orthorhombic LuPrSe$_{3}$ (space group No. 63) by HSE06+D3 (remark: 4f levels left out) → calculated lowest direct bandgap 1.52 eV
rock-salt BrNa, cell and ions relaxed in r2SCAN+rVV10 by r²SCAN0 → calculated lowest direct bandgap 6.65 eV [observed: band gap 7.7 eV (single crystal)]
monoclinic Bi$_{7}$F$_{11}$O$_{5}$ (space group No. 5), using the r²SCAN-relaxed structure by G0W0 from HSE06 → calculated lowest direct bandgap 6.45 eV [observed: band gap 4.05 eV (UV-vis diffuse reflectance)]
orthorhombic Ba$_{2}$GaTe$_{5}$Y (space group No. 36), cell and ions relaxed in r2SCAN+rVV10 by G0W0 from r²SCAN → calculated lowest direct bandgap 1.55 eV [observed: band gap 1.08 eV (powder, diffuse reflectance)]
tetragonal La$_{10}$OSe$_{14}$ (space group No. 142), cell and ions relaxed in r2SCAN+rVV10 by G0W0 from r²SCAN → calculated lowest direct bandgap 2.84 eV
monoclinic B$_{4}$C (space group No. 8), using the r²SCAN-relaxed structure by G0W0 from HSE06 → calculated lowest direct bandgap 4.56 eV [observed: B4C (R-3m): band gap 2.09 eV (optical measurements)]
rhombohedral GeO$_{4}$Zn$_{2}$ (space group No. 148) by revPBE+D3 → calculated lowest direct bandgap 2.15 eV [observed: band gap 4.68 eV]
rhombohedral CsIO$_{3}$ (space group No. 160), using the r²SCAN-relaxed structure by CAM-B3LYP → calculated lowest direct bandgap 7.26 eV [observed: band gap 4.2 eV (powder)]
β-Na$_{2}$S$_{2}$ (space group No. 194) by B3LYP → calculated lowest direct bandgap 2.64 eV
InVO4 (space group Cmcm) by r²SCAN0 → calculated lowest direct bandgap 6.01 eV
orthorhombic CdCsSe$_{3}$Y (space group No. 63) by SCAN → calculated lowest direct bandgap 2.63 eV [observed: optical gap 2.54 eV (for light along the 11.1 Å axis, at an unstated temperature, by optical absorption, on a single crystal)]
NaNO2 (space group Imm2) by DFT-r2SCAN → calculated lowest direct bandgap 3.02 eV [observed: optical gap 3.14 eV (293.15 K, optical absorption edge)]
tetragonal AgAlTe$_{2}$ (space group No. 122), cell and ions relaxed in r2SCAN+rVV10 by DD-r²SCANH with spin-orbit coupling → calculated lowest direct bandgap 2.24 eV [observed: band gap 2.35 eV (chalcopyrite)]
hexagonal H$_{9}$K$_{2}$Re (space group No. 189), using the r²SCAN-relaxed structure by DFT-HSE06 → calculated lowest direct bandgap 6.52 eV
trigonal CaN$_{2}$Zn$_{2}$ (space group No. 164) by DFT-PBE → calculated lowest direct bandgap 0.65 eV [observed: band gap 1.9 eV (crystalline CaN2Zn2, powder, 300 K, optical absorption)]
orthorhombic CdEuGeS$_{4}$ (space group No. 40), using the r²SCAN-relaxed structure by r²SCANh → calculated lowest direct bandgap 1.37 eV [observed: band gap 2.5 eV]
trigonal AgSe$_{2}$Tl (space group No. 162) by r²SCAN0 (remark: it relaxed far from the starting structure) → calculated lowest direct bandgap 0.76 eV
cubic I$_{6}$Rb$_{2}$Te by DFT-PBE → calculated lowest direct bandgap 1.66 eV
perite (BiClO$_{2}$Pb), using the r²SCAN-relaxed structure by an optimally tuned hybrid with spin-orbit coupling → calculated lowest direct bandgap 3.18 eV [observed: optical gap 2.45 eV (at an unstated temperature, by diffuse reflectance, on a powder)]
ilmenite MgO$_{3}$Ti by HSE06+D3 → calculated lowest direct bandgap 5.45 eV [observed: band gap 3.7 eV (298 K)]
Cs2CdGe3S8 (space group P212121) by vdW-DF-cx → calculated lowest direct bandgap 2.23 eV [observed: band gap 3.38 eV (orthorhombic)]
orthorhombic Ga$_{2}$S$_{4}$Sr (space group No. 70), using the r²SCAN-relaxed structure by CAM-B3LYP → calculated lowest direct bandgap 6.77 eV
CsCl-type BrTl, cell and ions relaxed in r2SCAN+rVV10 by CAM-B3LYP → calculated lowest direct bandgap 5.01 eV [observed: smallest direct gap 3.02 eV]
orthorhombic K$_{4}$Nb$_{2}$S$_{11}$ (space group No. 29), cell and ions relaxed in r2SCAN+rVV10 by PBE0 → calculated lowest direct bandgap 3.01 eV